crystal	symmetry	system	functional	remark	top optical phonon [cm⁻¹]	expt.
CuBS2	I-42d	+2.4% biaxial strain in the (001) plane	PBEsol	without LO-TO splitting	648	-
WSe2	-	sheet, +1% biaxial strain in its plane	r2SCAN	without LO-TO splitting	304	-
ScInGe	F-43m	-	PET-MAD-S 1.6 (machine-learned potential)	without LO-TO splitting	170	-
YLuAl2O6	P-3m1	-2.4% biaxial strain parallel to (0001)	PBEsol	without LO-TO splitting	814	-
Ti4Ta2CN	P-3m1	-	PET-OMat-S (machine-learned potential)	without LO-TO splitting	640	-
SiO2	P6422	-1.6% biaxial strain parallel to (0001)	PBEsol	without LO-TO splitting	1195	unstrained SiO2 (P42/mnm): highest zone-centre phonon = 966.2 cm⁻¹ (Raman)
LaAlSi	I41md	-	PET-OMat-S (machine-learned potential)	without LO-TO splitting	408	highest zone-centre phonon = 422 cm⁻¹ (body-centered tetragonal, LaPtGe-type, single crystal, 300 K, polarized Raman spectroscopy)
CaCd2Sb2	P-3m1	-	PBEsol	without LO-TO splitting	165	-
fluorite-type NiSi2	-	at a pressure of 1.5 GPa	PBE	without LO-TO splitting	318	-
half-Heusler ZrNiSn	-	-	PBEsol	without LO-TO splitting	231	-
alpha-SrSi2	-	-4.5% biaxial strain parallel to (111)	optB88-vdW	without LO-TO splitting	456	-
Na3Cu2F5	I4/mmm	-	SevenNet-l3i5 (machine-learned potential)	doubtful: it relaxed to a cell whose proportions differ from the given one's by over 8%; without LO-TO splitting	324	-